Computed values

calcium copper germanide CaCu$_{2}$Ge$_{2}$ in I4/mmm, tetragonal by r²SCAN → reflectance (450 nm) 41 %, reflectance (550 nm) 36 %, reflectance (633 nm) 36 %, reflectance (650 nm) 36 %
copper nickel tin selenide Cu$_{2}$NiSnSe$_{4}$ in P1, triclinic by HSE06 → calculated least direct gap 1.05 eV; vs lab value: Cu2NiSnSe4 (I-4): band gap 1.1 eV (powder, diffuse reflectance)
intermetallic YMg$_{6}$Zn$_{6}$ in Immm, orthorhombic by r²SCAN → interband ε2 (0.5 eV) 92, interband ε2 (0.75 eV) 72, interband ε2 (1 eV) 54, interband ε2 (1.25 eV) 45, interband ε2 (1.5 eV) 48, interband ε2 (2 eV) 30
C$_{16}$H$_{20}$N$_{2}$OS in P$\bar{1}$, triclinic by r2SCAN+rVV10 → quadrupole coupling size (S) 35.0 MHz, highest NQR line (S) 19.8 MHz
intermetallic TiVCo in Cmcm, orthorhombic by r²SCAN → mean interband ε2 from 800 to 2500 nm 40
intermetallic Mn$_{2}$Cu$_{4}$InSn in R$\bar{3}$m, rhombohedral by r²SCAN → resistivity times mean free path along worst axis 12.8 ×10⁻¹⁶ Ω m², spin polarisation of current 55 %
barium aluminum germanide Ba$_{3}$AlGe$_{3}$ in Imm2, orthorhombic by r²SCAN (remark: metallic, and in good metals electrons carry most of the heat) → bulk over shear modulus 1.54, longitudinal sound speed 3.71 km/s, transverse sound speed 2.19 km/s, mean sound speed 2.43 km/s, Debye temperature 230 K, minimum lattice thermal conductivity 0.45 W/(m K)
palladium platinum boride PdPtB in P2/m, monoclinic by r²SCAN → reflectance (450 nm) 44 %, reflectance (550 nm) 47 %, reflectance (633 nm) 49 %, reflectance (650 nm) 49 %
Ag8Te in I4/mmm by r²SCAN → elastic constant (C11) 113 GPa, elastic constant (C12) 71.5 GPa, elastic constant (C13) 78.8 GPa, elastic constant (C33) 114 GPa, elastic constant (C44) 31.8 GPa, elastic constant (C66) 15.4 GPa
intermetallic CoIr$_{3}$ in P6$_{3}$/mmc, hexagonal by r²SCAN → mean Bader basin volume (Co) 9.2 Å³, mean Bader basin volume (Ir) 15.0 Å³
manganese chromium tungsten oxide MnCrWO$_{6}$ in P$\bar{1}$, triclinic by r2SCAN+U → hole mass (at 10° from [1−10]) 5.8 m_e, hole mass (at 3° from the normal to the ab plane) 9.2 m_e, hole mass (at 10° from [110]) 11 m_e
NH$_{4}$WCl$_{6}$ in C2/c, monoclinic by r2SCAN+U+rVV10 shifted to the HSE06 gap → refractive index at 589 nm (along c) 2.35, refractive index at 589 nm (along b) 2.37, refractive index at 589 nm (perpendicular to the bc plane) 2.53
Cs$_{2}$LiGeCl$_{5}$ in Cmc2$_{1}$, orthorhombic by r2SCAN+rVV10 → band centre from the valence band top (filled shells, Cl 3p) -1.83 eV
potassium mercury aluminum selenide KHg$_{2}$AlSe$_{4}$ in I222, orthorhombic by HSE06 → calculated band gap 1.90 eV
rubidium cobalt rhodium sulfide Rb$_{2}$Co$_{2}$RhS$_{4}$ in Fmmm, orthorhombic by r2SCAN + SOC → magnetic anisotropy constant 0.14 MJ/m³, magnetic anisotropy energy 0.061 meV per magnetic atom, spin magnetisation 0.17 T
intermetallic YMg$_{3}$Ni$_{2}$ in C2/m, monoclinic by r²SCAN → nearest neighbours (Ni–Ni) 2.30 Å, nearest neighbours (Mg–Ni) 2.60 Å, nearest neighbours (Y–Ni) 2.72 Å
CsIrHF$_{6}$ in P1, triclinic by r²SCAN → formation energy -2.02 eV per atom
intermetallic Y$_{2}$PtAuIn$_{4}$ in Amm2, orthorhombic by r²SCAN → reflectance (450 nm) 54 %, reflectance (550 nm) 56 %, reflectance (633 nm) 59 %, reflectance (650 nm) 59 %
lanthanum beryllium scandium sulfide La$_{3}$BeScS$_{7}$ in P6$_{3}$, hexagonal by r²SCAN → gap slope with pressure -81.2 meV/GPa, calculated gap slope with log volume 4.62 eV, calculated least direct gap slope with log volume 4.75 eV, hydrostatic bulk modulus 56.8 GPa
lanthanum zinc oxide La$_{4}$Zn$_{3}$O$_{9}$ in Pnma, orthorhombic by r²SCAN → electrons per atom (filled shells, O 2p) 5.0, band centre from the valence band top (filled shells, O 2p) -3.44 eV
AsP$_{5}$ in Cm, monoclinic by r2SCAN+rVV10 → elastic constant (C46) 4.8 GPa
intermetallic Sr$_{3}$Mg$_{4}$Au$_{4}$ in Immm, orthorhombic by r²SCAN → field gradient Vzz (Mg) -0.64 ×10²¹ V/m², field gradient's asymmetry (Mg) 0.43, quadrupole coupling size (Mg) 3.09 MHz, highest NQR line (Mg) 0.896 MHz
intermetallic SrPdSn$_{2}$ in Cmcm, orthorhombic by r²SCAN → shear modulus 25.9 GPa, Young's modulus 68.1 GPa, Poisson ratio 0.32, density 6.81 g/cm³, hydrostatic bulk modulus 60.0 GPa, universal anisotropy index 0.38
intermetallic AgAu$_{6}$Al$_{2}$ in Amm2, orthorhombic by r²SCAN → states at the Fermi level 0.22 per eV per atom
Sr3GaSb3 in Cmce by HSE06 → calculated band gap 0.56 eV
scandium iridium boride Sc$_{2}$Ir$_{5}$B$_{4}$ in Fmmm, orthorhombic by r²SCAN → quadrupole coupling size (B) 1.12 MHz, highest NQR line (B) 0.622 MHz
Ni2RhCu in P4/mmm by r²SCAN → bulk modulus 210 GPa
intermetallic CaMn$_{4}$In$_{8}$ in I4/mmm, tetragonal by r²SCAN → mean Bader basin volume (Ca) 15.5 Å³, mean Bader basin volume (Mn) 15.9 Å³, mean Bader basin volume (In) 25.2 Å³
intermetallic ScPdPtAg in Pmmm, orthorhombic by r²SCAN → interband ε2 (3 eV) 15, interband ε2 (5 eV) 7.9
CoTi$_{3}$Sn$_{2}$(PO$_{4}$)$_{6}$ in P1, triclinic by r2SCAN+U → elastic constant (C24) -3.9 GPa, elastic constant (C25) -3.2 GPa, elastic constant (C26) -0.3 GPa, elastic constant (C34) 0.4 GPa, elastic constant (C35) 0.1 GPa, elastic constant (C36) 0.0 GPa
Np(SO4)2 in C2/m by r2SCAN+U → magnetisation 0.27 T
strontium aluminum germanide Sr$_{5}$Al$_{5}$Ge in P$\bar{6}$m2, hexagonal by r²SCAN → mean Bader charge (Sr) 1.24 e, mean Bader charge (Al) -0.78 e, mean Bader charge (Ge) -2.32 e